CdGa2S4 [Fd-3m]; PET-OMat-S (machine-learned potential); average volume per atom: 20.8 Å³ per atom; vs observed: CdGa2S4 (I-4): volume 22.37 Å³/atom (diffraction)